- orthorhombic AlSbO4 (aluminum antimonate) [Cmmm]: r2SCAN+rVV10 calculated density 5.80 g cm⁻³, energy above the convex hull of competing phases 7 meV per atom, cohesive energy of the solid 5.34 eV/atom
- triclinic ordered Zr0.875Ti0.125O2 [P1]: r²SCAN bulk modulus B 135 GPa
- Cu2MgSiSe2S2 [C2]: r²SCAN bulk modulus B 74 GPa
- monoclinic Mg2V4O9 [C2/c]: r2SCAN+U calculated density 4.36 g cm⁻³
- MgGa2SiN4 [Pmn21]: r2SCAN+rVV10 mean atomic volume 10.9 Å³/atom
- hexagonal Li8CrO6 [P63cm]: r²SCAN modulus of elasticity in shear 53 GPa, Young's modulus of elasticity 131 GPa
- tetragonal Zr5TaSi4 [P4/mbm]: r²SCAN bulk modulus B 150 GPa
- rhombohedral LaGd2Ni9 [R-3m]: r²SCAN average formation energy E_f for a vacancy set 0.74 eV
- monoclinic Ag4Sn [P21/m]: r2SCAN+rVV10 mean atomic volume 18.1 Å³/atom
- tetragonal YSi2 (yttrium disilicide) [I4/mmm]: r²SCAN (remark: the magnetic order is undecided) net magnetic moment μ 0.17 Bohr magnetons per atom
- trigonal Bi2Sn2Te5 [P-3m1]: vdW-DF-cx calculated density 7.27 g cm⁻³, energy above the convex hull of competing phases 0 meV per atom
- BaMo2TeO9 [P21], (102) surface: r2SCAN+rVV10 (remark: a learned potential puts a cut that couldn't be used 0.07 J/m² lower) depth of the conduction band minimum below the vacuum level in semilocal DFT 4.97 eV, VBM depth below vacuum (semi-local functional) 8.05 eV
- orthorhombic Mg2Cu [Fddd], (010) surface: r²SCAN γ_surf 1.11 J/m^2
- tetragonal LiBa7W8O32 [I-4], (103) surface: r²SCAN γ_surf 0.49 J/m^2
- orthorhombic Sr2Cu3O5 [Cmmm]: r²SCAN site magnetic moment (max.) 0.50 Bohr magnetons, net magnetization 0.00 T
- cubic ordered Mg0.25Hg0.75Te [P-43m]: HSE06 calculated min. direct gap 0.77 eV, calculated Eg^SOC 0.47 eV
- orthorhombic ZrMoMn [Imma], (103) surface: r²SCAN (remark: on (103), with the saddle 0.40 eV below the gas) kinetic barrier to dissociative adsorption of H2 gas with the r2SCAN meta-GGA 0 eV
- trigonal Li7In2 [P-3m1], (10-11) surface: r²SCAN work function Φ 2.93 eV
- rhombohedral HgGaSbTe [R3m]: the study of doping limits (r2SCAN, against HSE06's band edges) depth of the n-type pinning level below the bottom of the conduction band -0.39 eV, p-type doping limit relative to the valence band maximum 0.17 eV, higher of the two doping limits, each measured into the gap from its band edge 0.17 eV
- monoclinic Ni15FeSi8O32 [C2/m]: HSE06 calculated electronic band gap 3.31 eV
- tetragonal VNi [I41/amd], (114) surface: r²SCAN work function Φ 4.15 eV
- magnesium scandium selenide spinel: HSE06 calculated min. direct gap 2.03 eV, calculated Eg^SOC 1.87 eV [experimental value: optical gap 2.3 eV (a weak edge, below a stronger one near 2.8 eV, at 295 K, from a Tauc plot of absorption, on a powder), band gap 2.3 eV (powder, optical absorption)]
- orthorhombic beryllium silicon nitride, neutral N vacancy defect (VN): r²SCAN vacancy-induced change in total magnetic moment 1 Bohr magnetons
- trigonal ordered ZnTe0.8Se0.2 [P3m1], Si-for-Te substitution (SiTe): r2SCAN+rVV10, against HSE06's band edges acceptor level above the VBM 0.38 eV, depth ΔE of the deepest defect level from the closer of Ec and Ev 0.38 eV
- monoclinic CuGaOS [P21/c]: r²SCAN calculated density 4.49 g cm⁻³, energy above the convex hull of competing phases 90 meV per atom, cohesive energy of the solid 4.20 eV/atom
- trigonal Mg2VO3 [P-3m1]: HSE06 site magnetic moment (max.) 2.17 Bohr magnetons, net magnetization 0.00 T, energy gain of the FM state over the most stable alternative spin configuration -284 meV per magnetic atom
- spinel Co2TiO4 [Fd-3m]: r²SCAN mean atomic volume 10.6 Å³/atom
- monoclinic SrSb2O4 [C2/m]: r2SCAN+rVV10 heat of formation -2.05 eV/atom
- hexagonal La3SnN2 [P63/mmc]: r²SCAN heat of formation -1.26 eV/atom
- tetragonal Hf5N4 [I4/m]: r²SCAN bulk modulus B 241 GPa
- Ag8H [Fm-3m], no spin: r²SCAN calculated density 10.15 g cm⁻³, cohesive energy of the solid 2.73 eV/atom, D(EF) 0.249 per eV per atom
- tetragonal Cd4MnTe5 [I-4], (132) surface: r2SCAN+rVV10 γ_surf 0.40 J/m^2